{"formula": "UNCl (uranium nitride chloride)", "sg": "P4/nmm", "case": "under uniaxial strain of +3% in the [001] direction, other dimensions fixed", "xc": "HSE06", "largest single-site spin moment (m_max) [μ_B]": 1.579}
{"formula": "SnVO₄", "sg": "Pmc2₁", "xc": "r2SCAN-L", "largest single-site spin moment (m_max) [μ_B]": 1.027}
{"formula": "β-chromium orthophosphate", "sg": "Cmcm", "case": "ferromagnetic (001) planes stacked antiferromagnetically", "xc": "mBJ", "largest single-site spin moment (m_max) [μ_B]": 2.746, "measured": "CrPO4 (Cmcm): ordered moment 2.55 μB (for Cr, give or take 0.1, at 5 K, by neutron diffraction, on a powder)"}
{"formula": "VMoTe₄", "sg": "P3̄m1", "case": "(0001) in-plane biaxial strain of +2%", "xc": "HSE06", "largest single-site spin moment (m_max) [μ_B]": 1.481}
{"formula": "VMo₂Se₂Te₄", "sg": "P3m1", "case": "(0001) in-plane biaxial strain of -1%", "xc": "revTPSS", "largest single-site spin moment (m_max) [μ_B]": 1.011}
{"formula": "PuTl₂Cl₆", "sg": "P3̄m1", "xc": "PBEsol", "largest single-site spin moment (m_max) [μ_B]": 3.951}
{"formula": "CuMnO2", "sg": "P-1", "case": "+2% biaxial strain in the (001) plane", "xc": "SCAN", "largest single-site spin moment (m_max) [μ_B]": 3.689, "measured": "unstrained CuMnO2 (triclinic, magnetically ordered, P-1): ordered moment 3.05 μB (powder, for Mn, earlier neutron diffraction)"}
{"formula": "CsMnCl3", "sg": "Pm-3m", "case": "+3% biaxial strain in the (001) plane", "xc": "PBE0", "largest single-site spin moment (m_max) [μ_B]": 4.546}
{"formula": "Re₂WS₄Se₂", "sg": "P6̄m2", "xc": "LDA", "remark": "doubtful", "largest single-site spin moment (m_max) [μ_B]": 0.000}
{"formula": "NiCO5", "sg": "P1", "case": "spins 90° spiral", "xc": "r2SCAN+rVV10", "largest single-site spin moment (m_max) [μ_B]": 1.482, "ΔE with respect to the FM-start solution [meV per Ni atom]": 0.204}
{"formula": "cubic perovskite VBaO₃", "case": "+3% strain applied along the [111] axis", "xc": "WC", "remark": "doubtful", "largest single-site spin moment (m_max) [μ_B]": 0.013}
{"formula": "OsBaF₆", "sg": "R3̄m", "case": "under 10 GPa", "xc": "HSE06", "remark": "doubtful: the result may have an error that comes from the set-up or the analysis", "largest single-site spin moment (m_max) [μ_B]": 1.219}
{"formula": "CrAg₂S₂F", "sg": "P3̄m1", "case": "parallel magnetic moments", "xc": "GAM", "largest single-site spin moment (m_max) [μ_B]": 3.316}
{"formula": "GaCoLuO₄", "sg": "Cm", "case": "under 6 GPa", "xc": "r²SCAN", "largest single-site spin moment (m_max) [μ_B]": 2.493}
{"formula": "O (oxygen)", "sg": "P4₁2₁2", "case": "under 4 GPa", "xc": "HSE06+D3(BJ)", "largest single-site spin moment (m_max) [μ_B]": 0.837}
{"formula": "Sr2CoZnO2S2", "sg": "P3m1", "xc": "BEEF-vdW", "largest single-site spin moment (m_max) [μ_B]": 2.372, "median energy of optical transitions [eV]": 5.385}
{"formula": "AgCr₃O₈", "sg": "C2/m", "xc": "r²SCAN", "largest single-site spin moment (m_max) [μ_B]": 2.631}
{"formula": "CoFeLa₂O₆", "sg": "R3̄", "case": "-2.25% strain applied along the [0001] axis", "xc": "BLYP", "largest single-site spin moment (m_max) [μ_B]": 3.537}
{"formula": "In₂NiO₄", "sg": "Fd3̄m", "case": "ferromagnetic (001) planes stacked antiferromagnetically", "xc": "PBEsol", "largest single-site spin moment (m_max) [μ_B]": 1.543, "ΔE relative to the ferromagnetic (FM) start [meV per Ni atom]": 1.19}
{"formula": "MoV₂SrO₈", "sg": "C2/m", "case": "(010) in-plane biaxial strain of -2.25%", "xc": "r²SCAN", "largest single-site spin moment (m_max) [μ_B]": 1.369, "energy difference ΔE with respect to the unstrained lattice [meV/atom]": 5.278, "⟨σ∥⟩ (tension positive) [GPa]": -2.385}
{"formula": "CuS2C2O6F6", "sg": "P-1", "case": "-1.5% uniaxial strain along [010]", "xc": "HSE06+D3(BJ)", "largest single-site spin moment (m_max) [μ_B]": 0.815}
{"formula": "Ta2VO6", "sg": "P42/mnm", "case": "+3% biaxial strain in the (001) plane", "xc": "r2SCANh", "remark": "not the ground state", "largest single-site spin moment (m_max) [μ_B]": 2.519, "median energy of optical transitions [eV]": 6.623}
{"formula": "Co₅VTa₄", "sg": "P4/mmm", "xc": "BEEF-vdW", "remark": "doubtful", "largest single-site spin moment (m_max) [μ_B]": 0.002}
{"formula": "Rh4CoSi2", "sg": "R-3m", "case": "spins 120° spiral", "xc": "HSE06", "largest single-site spin moment (m_max) [μ_B]": 2.223}
{"formula": "MnScAsO", "sg": "P4/nmm", "case": "90° spin spiral", "xc": "PBEsol", "largest single-site spin moment (m_max) [μ_B]": 1.965}
{"formula": "MnFe2Pt2Pd5", "sg": "P4mm", "case": "-2.4% biaxial strain in the (001) plane", "xc": "PBEsol", "largest single-site spin moment (m_max) [μ_B]": 3.635, "⟨σ∥⟩ (tension positive) [GPa]": -6.416}
{"formula": "GdRbSeS", "sg": "P2/m", "xc": "r2SCAN0", "largest single-site spin moment (m_max) [μ_B]": 7.046}
{"formula": "CrRh2Pb", "sg": "I4/mmm", "xc": "HSE06", "largest single-site spin moment (m_max) [μ_B]": 3.462}
{"formula": "Na3MnCl5", "sg": "I4/mcm", "xc": "HSE06", "largest single-site spin moment (m_max) [μ_B]": 4.469}
{"formula": "MnTiF₆ (manganese fluorotitanate)", "sg": "Fm3̄m", "case": "(111) in-plane biaxial strain of -1.5%", "xc": "r²SCAN", "largest single-site spin moment (m_max) [μ_B]": 4.484}
{"formula": "MnNaCs₂H₆", "sg": "P3̄m1", "case": "(0001) in-plane biaxial strain of -1.5%", "xc": "mBJ", "largest single-site spin moment (m_max) [μ_B]": 1.841}
{"formula": "MnGeF₄", "sg": "R3̄m", "xc": "HSE06", "largest single-site spin moment (m_max) [μ_B]": 4.532}